Computed values

Crystal  Space group  Case  Functional  Remark  Result  lab value
La1 Si3 Ta1  -  film, in (112̄0) orientation,, ≈9-Å-thick layer with the outermost Si substituted by Sn, indices in the ordered crystal's lattice basis  HISS  -  theoretical E_g 0.00 eV  -
tetragonal O6 Ti2 V1  P4₂/mnm  neutral Ti vacancy defect, supercell size: 36 atoms  HSE06 hybrid DFT  -  theoretical largest energy gap near the Fermi level 2.595 eV; theoretical HOMO-LUMO energy gap ΔE_HL 2.595 eV; total spin moment per cell 0.000 μ_B; largest on-site spin moment 0.000 μ_B  -
(001) tetragonal Cu2 Pt1 surface  I4₁/amd  11.1 Å thick film  HSE06 hybrid DFT  -  N(E) within ~0.2 eV of E_F 0.300 states/eV per atom  -
(110) tetragonal Co1 Ni3 Sc4 surface  P4/mmm  6.6 Å thick film  HSE06 hybrid DFT  doubtful  E_vac − E_F 3.74 eV  -
orthorhombic ZrSe₂ (zirconium(IV) selenide)  Pca2₁  -  r2SCAN meta-GGA  -  ΔH_f -1.43 eV/atom  -
Fe2Pd8Ag  C2/m  (100) surface, 13.2 Å film  DFT (PBEsol)  -  N(E) within ~0.2 eV of E_F 0.784 states/eV per atom; electron spin polarization in an energy window around E_F -38.27 %  -
(100) tetragonal Ba2 Cl1 In1 O3 surface  P4/nmm  10.5 Å thick film  vdW-DF  -  electron affinity 2.73 eV  -
ordered Mg₀.₅Hg₀.₅S  -  film, in (010) orientation,, ≈9-Å-thick layer with the outermost Hg substituted by Cd, indices in the ordered crystal's lattice basis  HSE06 hybrid DFT  -  theoretical E_g^dir 2.360 eV  -
rhombohedral Ca1 Mo1 O6 Sc2  R3  neutral Sc-on-Mo antisite, supercell size: 40 atoms  mBEEF  -  total spin moment per cell 5 μ_B; largest on-site spin moment 1.401 μ_B  -
orthorhombic Al3 Cu2 Hf2 Ni1 Sc1  Amm2  neutral Cu vacancy defect, 36-atom supercell, referenced to the pure elements  DFT-LDA  doubtful: it includes the strain energy of another functional's geometry  formation energy 1.85 eV  -
(100) orthorhombic In1 N1 O1 Zn1 surface  Pca2₁  11.7 Å thick film  r2SCAN meta-GGA  -  electron affinity 4.84 eV  -
kesterite BeCu₂SnSe₄  -  -  HSE06 hybrid DFT  -  theoretical largest energy gap near the Fermi level 1.216 eV; theoretical HOMO-LUMO energy gap ΔE_HL 1.216 eV  -
Pd8Cu  I4/mmm  (110) surface, 5.8 Å film  DFT-LDA  doubtful: it includes the strain energy of another functional's geometry  specific surface energy 2.20 J/m2  -
orthorhombic Ag1 As1 Cs2  Cmcm  -  DFT (PBEsol)  -  elastic-constant Debye temperature T_D 117.6 K  -
Mg4AgCu  I422  -  r2SCAN meta-GGA  -  N(E) within ~0.2 eV of E_F 0.311 states/eV per atom  -
monoclinic Na20 O1 Pd10 S19  Cm  -  HSE06 hybrid DFT  -  unit-cell parameter a 10.35 Å; unit-cell edge length b 17.57 Å; c lattice constant 10.88 Å  -
In3Sn3Se8  R-3m  neutral He interstitial, 28-atom cell  OFR2  -  N(E) within ~0.4 eV of E_F 0.378 states/eV per atom  -
(100) monoclinic ordered Sr₀.₂Ca₀.₈S surface  C2/m  11.6 Å thick film  r²SCAN+D3(BJ)  -  electron affinity 2.77 eV  -
monoclinic Ba1 Cs2 Hg2 S4  C2/m  -  SCAN0  -  theoretical E_g 3.08 eV  -
monoclinic In1 Na1 P1  C2/m  Pb substitutional on P, substitution level 1/12  AM05  -  theoretical largest energy gap near the Fermi level 0.207 eV; theoretical HOMO-LUMO energy gap ΔE_HL 0.000 eV  -
(010) orthorhombic Ga2 Pd1 Y1 surface  Cmcm  5.0 Å thick film  HSE06 hybrid DFT  doubtful: it includes the strain energy of another functional's geometry  specific surface energy 1.26 J/m2  -
tetragonal Mo1 Nb3 W4  P4/mmm  -  DFT (PBEsol)  -  N(E) within ~0.4 eV of E_F 0.510 states/eV per atom  -
tetragonal Ni1 Pt2  I4/mmm  -  PET-OMat-S (machine-learned potential)  -  mean atomic volume 14.1 Å³ per atom  -
Ba₂FeWO₆ double perovskite  Fm3̄m  -  TM  -  N(E) within ~0.4 eV of E_F 0.274 states/eV per atom; electron spin polarization in an energy window around E_F -99.86 %; largest on-site spin moment 3.695 μ_B  Ba2FeWO6 (I4/m): ordered moment 3.49 μB (for Fe, 10 K, neutron powder diffraction)
auricupride (AuCu₃)  -  Ga substitutional on Au, substitution level 1/8  OFR2  -  N(E) within ~0.4 eV of E_F 0.308 states/eV per atom  -
orthorhombic AgInTe₂ (silver indium ditelluride)  Pna2₁  (010) slab, 9.1 Å thick film  DFT-LDA  -  electron affinity 4.31 eV  -
(112̄0) trigonal Ni1 O6 Sr1 Te1 surface  P312  5.0 Å thick film  PBEsol+DMFT  -  largest screened d-shell local moment in the paramagnetic phase 0.213 μ_B; instantaneous d-shell moment (maximum over sites) 1.277 μ_B  -
rhombohedral Ga3 Hf1 Ir1 Zr1  R3m  -  HSE06 hybrid DFT  -  N(E) within ~0.4 eV of E_F 0.423 states/eV per atom  -
2H-ScCuO₂  -  W substitutional on Sc, 12.5% W substitution  HSE06 hybrid DFT  -  theoretical largest energy gap near the Fermi level 1.965 eV; theoretical HOMO-LUMO energy gap ΔE_HL 1.965 eV; total spin moment per cell 3 μ_B; largest on-site spin moment 2.259 μ_B  undoped ScCuO2 (3-layer polytype, R-3m): optical gap 3.88 eV (powder, UV-vis absorption spectra)
hexagonal Mn2 Ni3 Si1  P6₃/mmc  In substitutional on Si, substitution level 1/6  HISS  -  N(E) within ~0.4 eV of E_F 0.293 states/eV per atom; electron spin polarization in an energy window around E_F 2.28 %; total spin moment per cell 55.66 μ_B; largest on-site spin moment 4.267 μ_B  -
rhombohedral H1 Hf1 I1 Te1  R3m  2D form, 1L nanosheet  DFT-LDA  -  electron effective mass 1.13 m_0  -
HgAsP  -  (11-20) film, about 9 Å thick (on the ordered crystal's own axes), with N for the outermost P  HSE06 hybrid DFT  -  theoretical E_g 0.76 eV  -